DFT results

Compound & Symmetry & System & Method & V/N [A^3/atom] & lab value \\
\hline
Zr$_{3}$As$_{2}$O$_{3}$ & Cmcm & - & GGA-PBEsol & 17.8 & - \\
K$_{2}$OsZnC$_{6}$N$_{6}$ & Fm-3m & - & HSE & 18.8 & - \\
ZrO2 & P42/nmc & +1% uniaxial strain along [100] & r²SCAN & 11.3 & unstrained ZrO2 (P42/nmc): volume 11.13 Å³/atom (diffraction) \\
PtBr$_{3}$I & C2/m & - & r2SCAN+D3(BJ) & 28.3 & - \\